When Co7Ge3Si in P3m1, trigonal is calculated with PBEsol, the lattice constant a is 3.883 Å and the lattice constant c is 9.759 Å. We ran r²SCAN+D3(BJ) on a Ta_Hf center (next to 2 Se and 4 Te) in Hf4SSe4Te3 in P1, triclinic (site fraction 1/8) and found that its lattice constant a is 3.770 Å, its lattice constant b is 6.522 Å, its lattice constant c is 13.46 Å, its mean distance from the doped site to its 6 nearest neighbours is 2.741 Å and its change in volume per atom is -1.973 %. We ran r2SCAN on Ni5Si in P-62m and found that its lattice constant a is 4.243 Å, its lattice constant c is 3.998 Å, its density is 8.568 g/cm³, its mean distance to the nearest neighbour is 2.444 Å and its shortest distance between two atoms is 2.439 Å. When Ti2Nb3Ta2C7 (titanium niobium tantalum carbide) in Cm, monoclinic is calculated with r2SCAN, the lattice constant a is 13.67 Å, the lattice constant b is 3.140 Å and the lattice constant c is 7.679 Å. We ran r2SCAN on a B_C center (site 4 of 4) in Ta7NbC8 (tantalum niobium carbide) in P2/m, monoclinic (site fraction 1/16) and found that its lattice constant a is 5.479 Å, its lattice constant b is 3.163 Å, its lattice constant c is 10.48 Å, its mean distance from the doped site to its 6 nearest neighbours is 2.241 Å and its change in volume per atom is 0.509 %. When Si substituting for Sb (site 1 of 2) in Pd12InSb3 in P4/mmm (1 in 6) is calculated with r2SCAN, the lattice constant a is 3.999 Å, the lattice constant c is 15.92 Å, the mean distance from the doped site to its 12 nearest neighbours is 2.757 Å and the change in volume per atom is -1.586 %. When SmSF in P4/nmm, tetragonal is calculated with PBEsol, the lattice constant a is 3.854 Å and the lattice constant c is 6.832 Å. When it is measured, a = 3.884, c = 6.88 Å (diffraction). When a Ru_Ir center in Cr-Ir-Ga compound CrIrGa2 in Fm-3m, cubic (site fraction 1/8) is calculated with PBEsol, the lattice constant a is 6.022 Å, the mean distance from the doped site to its 8 nearest neighbours is 2.585 Å and the change in volume per atom is -0.261 %. We ran r²SCAN+D3(BJ) on OsOCl2 in Immm, orthorhombic and found that its lattice constant a is 3.591 Å, its lattice constant b is 3.686 Å, its lattice constant c is 11.12 Å, its density is 6.250 g/cm³, its mean distance to the nearest neighbour is 2.117 Å and its mean spacing of the layers is 5.563 Å. Experiment gives OsOCl2 (Immm) a = 3.575 Å (on the paper's own axes). When a Ba_Ca center in Sr-Ca compound Sr5Ca2 in C2/m, monoclinic (site fraction 1/8) is calculated with r2SCAN, the lattice constant a is 13.35 Å, the lattice constant b is 5.945 Å, the lattice constant c is 9.518 Å, the mean distance from the doped site to its 12 nearest neighbours is 4.297 Å and the change in volume per atom is 1.499 %. We ran r2SCAN on a Fe_Ni center in Co-Ni-Ga compound CoNi2Ga6 in P-3m1, trigonal (site fraction 1/8) and found that its lattice constant a is 4.001 Å, its lattice constant c is 9.653 Å, its mean distance from the doped site to its 8 nearest neighbours is 2.477 Å and its change in volume per atom is 0.596 %. When a Fe_Al center in ScAl2N3 (scandium aluminum nitride) in I-4m2, tetragonal (site fraction 1/10) is calculated with r2SCAN, the lattice constant a is 3.211 Å, the lattice constant c is 13.69 Å, the mean distance from the doped site to its 4 nearest neighbours is 1.979 Å and the change in volume per atom is 0.610 %. When a Cd_Al center in Pt-Pd-Al compound Pt4Pd3Al in C2/m, monoclinic (site fraction 1/4) is calculated with r2SCAN, the lattice constant a is 5.548 Å, the lattice constant b is 5.546 Å, the lattice constant c is 8.276 Å, the mean distance from the doped site to its 12 nearest neighbours is 2.791 Å and the change in volume per atom is 1.146 %. When the Mg-Pt-Ag compound Mg6PtAg2 in P-3m1, trigonal is calculated with r2SCAN, the lattice constant a is 4.702 Å, the lattice constant c is 8.742 Å, the density is 5.522 g/cm³, the mean distance to the nearest neighbour is 2.742 Å and the shortest distance between two atoms is 2.634 Å. We ran r2SCAN on Cs4IrO4 (cesium iridium oxide) in C2/m, monoclinic and found that its lattice constant a is 10.44 Å, its lattice constant b is 6.747 Å, its lattice constant c is 6.732 Å, its density is 5.829 g/cm³, its mean distance to the nearest neighbour is 2.401 Å and its β of the conventional cell is 108.8 °. Experiment gives it b = 6.716, c = 6.604 Å (single crystal, X-ray diffraction, on the paper's own axes). We ran r2SCAN on a Bi_Cd center (site 2 of 3) in Cd3Zn4Te7 (cadmium zinc telluride) in P1, triclinic (site fraction 1/6) and found that its lattice constant a is 4.434 Å, its lattice constant b is 7.690 Å, its lattice constant c is 13.70 Å, its mean distance from the doped site to its 4 nearest neighbours is 3.121 Å and its change in volume per atom is 1.531 %. We ran r2SCAN on Y3CBi in P4/mbm, tetragonal and found that its lattice constant a is 6.936 Å, its lattice constant c is 4.935 Å, its density is 6.823 g/cm³, its mean distance to the nearest neighbour is 2.635 Å and its shortest distance between two atoms is 2.464 Å. When a Ni_Co center in Hf2CoGe2 (hafnium cobalt germanide) in Cmmm, orthorhombic (site fraction 1/6) is calculated with r2SCAN, the lattice constant a is 8.830 Å, the lattice constant b is 8.829 Å, the lattice constant c is 4.181 Å, the mean distance from the doped site to its 4 nearest neighbours is 2.429 Å and the change in volume per atom is 0.192 %. When Zn substituting for Hg (site 1 of 4) in MgCd3Hg4Te8 in Pm (1 in 8) is calculated with r2SCAN, the lattice constant a is 7.971 Å, the lattice constant b is 4.611 Å, the lattice constant c is 15.13 Å, the mean distance from the doped site to its 4 nearest neighbours is 2.688 Å and the change in volume per atom is -1.349 %. We ran r2SCAN on an Al_Zn center (site 4 of 4) in Zn4Be2SeTe5 in Cm, monoclinic (site fraction 1/12) and found that its lattice constant a is 15.57 Å, its lattice constant b is 4.162 Å, its lattice constant c is 9.924 Å, its mean distance from the doped site to its 4 nearest neighbours is 2.631 Å and its change in volume per atom is 0.682 %. When the Ba-Ga compound Ba9Ga4 in I4/m, tetragonal is calculated with r2SCAN, the lattice constant a is 13.67 Å, the lattice constant c is 5.759 Å, the density is 4.676 g/cm³, the mean distance to the nearest neighbour is 3.445 Å and the shortest distance between two atoms is 3.389 Å. When HfRuCo2B in P2/m is calculated with r2SCAN, the lattice constant a is 3.870 Å, the lattice constant b is 3.870 Å and the lattice constant c is 4.055 Å. We ran r2SCAN on a Nb_Hf center in a sheet of HfSHBr (site fraction 1/9) and found that its lattice constant a is 3.512 Å, its height between the outermost atoms is 3.548 Å, its mean distance from the doped site to its 3 nearest neighbours is 1.980 Å and its change in area per atom is -0.597 %. When the Y-Ni-Bi compound YNiBi in I-4m2, tetragonal (biaxially strained by +2% in the (001) plane) is calculated with PBEsol, the lattice constant a is 4.609 Å and the lattice constant c is 6.333 Å.